compound	symmetry	case	functional	remark	result	measured
CeMnNiGe₂	I4̄m2	-	r²SCAN	doubtful	heat of formation -0.64 eV/atom	-
YbCd₂P₂	P3̄m1	-	LDA	doubtful: it includes the strain energy of another functional's geometry	heat of formation -0.66 eV/atom	-
SrPdF₆	R3̄	-	SevenNet-l3i5 (machine-learned potential)	-	lowest zone-center optical phonon frequency (negative if imaginary) 92.92 1/cm	-
In2Ni3As	R-3m	-	HSEsol	-	electronic density of states near the Fermi level (within about 0.2 eV) 0.285 states/eV per atom	-
hcp Ni	P63/mmc	-	SevenNet-0 (machine-learned potential)	-	c44 70.11 GPa; Poisson's ratio (Hill) 0.325; speed of sound (longitudinal, polycrystalline) 6.044 km s⁻¹; polycrystalline transverse sound velocity 3.078 km s⁻¹; θ_D from the mean sound velocity 464.6 K	Ni (Fm-3m): longitudinal speed of sound = 5814 m/s (polycrystal, hard), transverse speed of sound = 3000 m/s (298 K); Ni (phase not stated): Poisson's ratio = 0.31 (298 K, typical handbook value, wrought metal), Debye temperature = 450 K (limit as T approaches 0 K)
OF2	Pnma	at 8 GPa	r2SCAN+D3(BJ)	doubtful: the pseudopotential, basis or grid may have caused an error	volume strain ε_V -23.92 %	-
Mg₅PdIn₂	I4/mmm	+1% biaxial strain parallel to (001)	HSE06	-	theoretical VBM–CBM gap 0.00 eV	-
VF5	P4/n	-	r2SCAN+D3(BJ)	-	atomic volume 12.9 Å³ per atom	VF5 (Pnma): volume = 14.16 Å³/atom (diffraction)
BaSb3	P21/c	-3.6% biaxial strain in the (001) plane	r²SCAN	-	E_strain 12.98 meV/atom; direction-averaged in-plane stress σ_ip (positive for tension) -1.520 GPa	-
CH₄N₂Se	Pmc2₁	-	r2SCAN+D3(BJ)	-	atomic volume 11.6 Å³ per atom	-
Au₃In₃S₃Te₂Se	Cm	-	GGA-PBEsol	-	heat of formation -0.19 eV/atom	-
Ga₂TeSe	P6₃mc	-	r2SCAN+D3(BJ)	doubtful	conduction-band effective mass 0.14 m0	-